## TaCo2Ga [Fm-3m, No. 225]
SCAN results
volume: 12.8 Å^3/atom
experimental value: volume = 12.99 Å³/atom (diffraction)